Simulation summary

Formula	Space group	Case	Method	Remark	Result	experimental value
Fe2Zr3Si3	Cmcm	-	GGA-PBE	-	net spin moment 0.00 μB per atom	-
AlSb	F-43m	at 3 GPa	GGA-PBEsol	without LO-TO splitting	maximum zone-center phonon frequency (no LO-TO splitting) 330 cm^-1	AlSb (F-43m) at ambient pressure: highest zone-centre phonon = 319 cm⁻¹ (infrared reststrahlen reflectivity)
ordered W0.25Mo0.75Te2	Pmm2	-	rev-vdW-DF2	doubtful	harmonic mean of the directional hole effective masses 1.532 m_e	-
NiAs-type molybdenum mononitride	-	-	DFT-LDA	-	volume per atom 9.7 A^3/atom	MoN (P63mc): volume = 10.01 Å³/atom (diffraction)
Cr2As	P4/nmm	-1% biaxial strain in the (001) plane	GGA-PBEsol	doubtful	net spin moment 0.00 μB per atom	-
ordered Sn0.1Ge0.9	Imm2	-	MACE-MPA-0 (machine-learned potential)	-	volume per atom 24.4 A^3/atom	-
B2NP	P-6m2	-	rVV10	-	polycrystalline shear modulus in the Voigt-Reuss-Hill approximation 37.93 GPa; Hill-averaged Young's modulus 99.33 GPa; elastic stiffness c11 406.8 GPa; elastic stiffness c12 226.5 GPa; elastic stiffness c13 0.00 GPa; elastic stiffness c33 32.35 GPa	-
HfO2 (hafnium oxide)	C2/m	-	GGA-PBE	-	theoretical smallest direct gap 5.282 eV	HfO2 (phase not stated): smallest direct gap = 5.9 eV
NiCo7	Pmm2	+0.75% biaxial strain in the (001) plane	r²SCAN	-	maximum first-shell Ni–neighbour separation r_max 2.493 angstrom; out-of-plane strain normal to (001) -0.740 %	-
VHfSe4	-	2D slab, +4% biaxial strain in its plane	GGA-PBEsol	-	net spin moment 0.18 μB per atom	-
Mo4SSe3Te4	P3m1	-0.8% biaxial strain in the (0001) plane	PET-OMat-S+D3(BJ) (machine-learned potential)	-	elastic strain energy 1.660 meV atom⁻¹; mean in-plane normal stress in the tension-positive convention -1.582 GPa	-
Pb2SSe	P4/mmm	-	revPBE	-	relative energy vs. the C2/m polymorph 7.35 meV atom⁻¹	-